Simulation summary

Crystal; Space group; Method; Result; expt.
alpha-quartz silicon(IV) oxide; -; rigid-ion Morse (force field); "Hill shear modulus 40.81 GPa; VRH Young's modulus 90.17 GPa; energy difference ΔE with respect to the P3221 phase 0.00 meV/atom; isotropic Poisson ratio (VRH) 0.105; v_L (polycrystal) 5.936 km s⁻¹; polycrystalline transverse sound velocity 3.944 km s⁻¹"; shear modulus 45 GPa (quartz, isotropic polycrystalline average), Young's modulus 76 GPa (quartz, single crystal, whisker, tensile along whisker axis), Poisson's ratio 0.08 (quartz), longitudinal speed of sound 5970 m/s (quartz, mean over crystal orientations), transverse speed of sound 4.09 km/s (295 K, Voigt-Reuss-Hill average of measured elastic constants)
Pt2NiZn; C2/m; PET-OMat-S (machine-learned potential); "Hill shear modulus 68.11 GPa; VRH Young's modulus 182.5 GPa; isotropic Poisson ratio (VRH) 0.340; v_L (polycrystal) 4.299 km s⁻¹; polycrystalline transverse sound velocity 2.119 km s⁻¹; Debye characteristic temperature from elastic data 293.4 K"; -
hafnium tungsten silicide HfWSi4; No. 12; PET-MAD-S 1.6 (machine-learned potential); "Hill shear modulus 108.0 GPa; VRH Young's modulus 261.1 GPa"; -
ordered AlP0.5As0.5; No. 46; SevenNet-l3i5 (machine-learned potential); "Hill shear modulus 35.59 GPa; VRH Young's modulus 92.72 GPa; highest zone-center phonon frequency of the computed cell 399.8 cm^-1; E − E(P-4m2 ordering) 0.755 meV/atom"; -
cesium cadmium chloride Cs3CdCl5; No. 140; PBEsol; "Hill shear modulus 6.98 GPa; VRH Young's modulus 17.68 GPa; C11 18.34 GPa; C12 7.59 GPa; C13 10.46 GPa"; -
Sr4As2O; I4/mmm; PBE; "Hill shear modulus 32.12 GPa; VRH Young's modulus 78.38 GPa; C11 102.2 GPa; C12 17.17 GPa; C13 23.48 GPa"; -
barium lead titanium oxide BaPbTi2O6; No. 225; MACE-MPA-0+D3(BJ) (machine-learned potential); "Hill shear modulus 100.6 GPa; VRH Young's modulus 254.0 GPa; C11 293.4 GPa; C12 120.0 GPa; C44 111.1 GPa; isotropic Poisson ratio (VRH) 0.262"; -
cesium silver chromium chloride Cs2AgCrCl6; No. 164; PET-OMat-S (machine-learned potential); "Hill shear modulus 3.88 GPa; VRH Young's modulus 10.21 GPa; C11 19.84 GPa; C12 6.65 GPa; C13 1.09 GPa; C33 26.17 GPa"; -
Ga8P3As2Sb3; P3m1; PET-MAD-S 1.6 (machine-learned potential); "Hill shear modulus 37.98 GPa; VRH Young's modulus 94.59 GPa; C11 113.9 GPa; C12 39.57 GPa; C13 27.03 GPa; C33 142.4 GPa"; -
Cs2HfZrBr6; P-3m1; PET-OMat-S (machine-learned potential); "Hill shear modulus 8.04 GPa; VRH Young's modulus 20.39 GPa; C11 17.82 GPa; C12 7.31 GPa; C13 9.69 GPa; C33 61.80 GPa"; -
In5NP3As; Imm2; PET-OMat-S (machine-learned potential); "Hill shear modulus 32.25 GPa; VRH Young's modulus 82.62 GPa; isotropic Poisson ratio (VRH) 0.281; Vickers hardness (empirical model) 4.871 GPa; v_L (polycrystal) 4.551 km s⁻¹; polycrystalline transverse sound velocity 2.512 km s⁻¹"; -
Pb3S2Se; P-3m1; MACE-MPA-0 (machine-learned potential); "Hill shear modulus 23.70 GPa; VRH Young's modulus 60.94 GPa; C11 77.16 GPa; C12 27.55 GPa; C13 37.32 GPa; C33 67.97 GPa"; -